1. orthorhombic PbSO3 in Pnma, orthorhombic: DFT (PBEsol) atomic volume 15 A^3/atom; vs experimental value: PbSO3 (P21/m): volume = 14.77 Å³/atom (diffraction)
2. orthorhombic Ti2WMoSi4 in Pmm2, orthorhombic: r2SCAN meta-GGA enthalpy of formation -0.3 eV atom⁻¹
3. rhombohedral MgAu2TiGe2 in R3m, rhombohedral, Sb atom occupying a Ge lattice site (10-fold site), substitution level 1/8: DFT (PBEsol) a-axis length 4.311 Å, c-axis lattice parameter 21.42 Å, ⟨d⟩ from the doped site to its 10 NNs 2.962 Å, relative change in volume per atom 2.001 %
4. cinnabar HgTe, In atom occupying a Hg lattice site, substitution level 1/12: DFT (PBE) a-axis length 4.685 Å, c-axis lattice parameter 10.61 Å, ⟨d⟩ from the doped site to its 2 NNs 2.883 Å, relative change in volume per atom -2.264 %
5. monoclinic ordered AlP0.375As0.625 in Pm, monoclinic, neutral Al-on-As antisite defect (site 3 of 5), periodic cell with 32 atoms: PBEsol+D3(BJ) (remark: doubtful) net spin magnetic moment per cell 0.111 μB, largest single-site spin moment (m_max) 0.011 μB
6. tetragonal NbO2 in I4_1/a, tetragonal, (110) facet, 6.9 Å slab: PET-MAD-S 1.6+D3(BJ) (machine-learned potential) surface formation energy 1.2 J m⁻²
7. half-Heusler NiMnSb, (110) facet, 10.3 Å slab: DFT-LDA workfunction 4.5 eV
8. bcc In: r2SCAN meta-GGA a-axis length 3.770 Å, density 7.118 g/cc, average nearest-neighbor distance 3.265 Å, average nearest-neighbor distance around In (CN = 8) 3.265 Å; vs experimental value: In (face-centred tetragonal, I4/mmm): density = 7.3 g/cm³ (293.2 K)
9. monoclinic LaYTa2O8 in C2, monoclinic, neutral interstitial Cu, periodic cell with 24 atoms: DFT (PBE) net spin magnetic moment per cell 1 μB, largest single-site spin moment (m_max) 0.060 μB
10. Zr3O in P6322, neutral O interstitial, 24-atom cell: r2SCAN meta-GGA average DOS within approximately ±0.4 eV of the Fermi level 0.536 states/eV per atom
11. orthorhombic ordered W0.5Mo0.5 in Cmmm, orthorhombic, (010) facet, 4.4 Å slab: DFT (PBEsol) surface formation energy 3.2 J m⁻²
12. trigonal ordered Hf0.5Zr0.5S2 in P-3m1, trigonal, P atom occupying a S lattice site (next to 3 Hf), (0001)-oriented, in-plane biaxial strain of +1.5%, 1 of 16 sites doped: r2SCAN meta-GGA (remark: doubtful: it includes the strain energy of another functional's geometry) energy of substitution 3.0 eV